We ran PBEsol on NiSi2 (Fm-3m) and found that its average volume per atom is 13 Å^3/atom. In the lab, it shows a volume of 13.17 Å³/atom (diffraction).

We ran r2SCAN on Sc2Ni3Zn (P63/mmc) and found that its average volume per atom is 14 Å^3/atom.

We ran PBEsol on SrRh2Ga2 (Fddd) and found that its average volume per atom is 20 Å^3/atom.

When SbScO3 (R3m, rhombohedral) is calculated with r2SCAN+rVV10, the average volume per atom is 15 Å^3/atom.

We ran r2SCAN on Zr6ZnBiSb (P-6, hexagonal) and found that its average volume per atom is 22 Å^3/atom.

When ordered Na0.5Li0.5Mg2InSe4 (Pm, monoclinic) is calculated with PBEsol, the average volume per atom is 27 Å^3/atom.

When CuAg5Al9 (C2, monoclinic) is calculated with PET-OMAD-S (machine-learned potential), the average volume per atom is 16 Å^3/atom.

When Bi3SbSe4Cl4 (Cm, monoclinic) is calculated with r2SCAN+D3(BJ), the average volume per atom is 30 Å^3/atom.